compound & space group & system & theory & remark & result & expt. \\
\hline
Ti2ZrPb3O9 & P4mm, #99 & - & GGA-PBE & - & enthalpy of formation -2.3 eV/atom & - \\
CuNiRu & Fmm2, #42 & - & r²SCAN & - & density of states within about 0.2 eV of the Fermi energy 1.358 states/eV per atom; Fermi velocity averaged over the Fermi surface 2.747 10⁵ m/s & - \\
Tl3Br2I & P-6m2, #187 & uniaxial [0001] strain of +0.5% & GGA-PBEsol & - & frequency of the lowest Γ-point optical mode (negative values denote imaginary frequencies) 28.71 1/cm; average ε_∞ 5.624; long-wavelength index of refraction (isotropic average) 2.372 & - \\
MoW & P2/m, #10 & (001) plane strained biaxially by +1% & EAM (force field) & - & volume 16 Å3/atom & - \\
PbSi3C4 & P3m1, #156 & - & GGA-PBEsol & - & volume 12 Å3/atom & - \\
W4Se5Te3 & Cm, #8 & +1.5% axial strain along [001] at fixed cross-section & PBE+D3(BJ) & - & directional harmonic mean hole mass ⟨1/m_h*⟩⁻¹ 0.976 m0; total energy per atom referenced to zero strain 2.549 meV per atom; tension-positive uniaxial stress 2.477 GPa & - \\
Ga4PAsSb2 & Pm, #6 & - & HSE06+D3(BJ) & - & computed electronic band gap 0.6 eV & - \\
Mo2WC3 & P-6m2, #187 & at p = 6 GPa & r²SCAN & - & volume 10 Å3/atom & - \\
Cu3TeS3Cl & R3m, #160 & - & CHGNet 0.3.0 (machine-learned potential) & - & volume 20 Å3/atom & volume 20.34 Å³/atom (293 K, diffraction) \\
GaInLu2O6 & P-6m2, #187 & - & HSE06 & - & computed electronic band gap 3.7 eV & - \\
CrZrN2 & P4/mmm, #123 & - & PET-OMat-S (machine-learned potential) & - & volume 11 Å3/atom & - \\
Al3PAs2 & P3m1, #156 & - & PBE0 & - & computed electronic band gap 2.8 eV & - \\
Sc3Y2N5 & C2/m, #12 & uniaxial [100] strain of +0.8% & GGA-PBEsol & - & total energy per atom referenced to zero strain 0.811 meV per atom; tension-positive uniaxial stress 2.762 GPa & - \\
GaInSe2Te & R3m, #160 & - & PBE+D3(BJ) & - & density ρ 6.346 g cm⁻³; nearest-neighbor distance averaged over all atoms 2.726 Å; length of lattice vector a 3.974 Å; c 26.98 Å; avg. NN distance at the In site (6 neighbors) 2.799 Å & - \\
C15 ScAl2 & Fd-3m & +4.5% biaxial strain in the (001) plane & PET-OMat-S (machine-learned potential) & - & frequency of the lowest Γ-point optical mode (negative values denote imaginary frequencies) 135.4 1/cm & - \\
CdHgSeTe & P3m1 & - & Stillinger-Weber (force field) & - & frequency of the lowest Γ-point optical mode (negative values denote imaginary frequencies) 32.92 1/cm & - \\
ZrPt2NiSi4 & Pm & +2.4% uniaxial strain along [001] & GGA-PBE & - & volume 16 Å3/atom & - \\
Sn4Se3S5 & Cm, #8 & - & PBE+D3(BJ) & - & enthalpy of formation -0.5 eV/atom & - \\
CoPtNi2Al4 & I4/mmm & - & GGA-PBE & - & net magnetic moment μ 0.1 μ_B/atom & - \\
SnGe2O6 & C2, #5 & - & vdW-DF-cx & doubtful: it includes the strain energy of another functional's geometry & enthalpy of formation -1.5 eV/atom & - \\
SnMoS4 & Cm & -0.8% uniaxial strain along [010] & PBE+D3(BJ) & - & volume 20 Å3/atom & - \\
SnInAg5Sb & Pmm2, #25 & (001) plane strained biaxially by +3% & LDA & - & density of states within about 0.2 eV of the Fermi energy 0.274 states/eV per atom; total energy per atom referenced to zero strain 7.827 meV per atom; average in-plane stress (tensile positive) 2.435 GPa & - \\
rock-salt PbTe & Fm-3m, #225 & - & r²SCAN & - & incompressibility 43 GPa & bulk modulus 41.1 GPa (NaCl type, single crystal, 298 K, ultrasonic) \\
wurtzite AlN & P63mc & +1.2% shear strain between [0001] and [1-100] & RPBE+D4 & - & ε(0) 8 & unstrained AlN (P63mc): static permittivity 9 (approximate) \\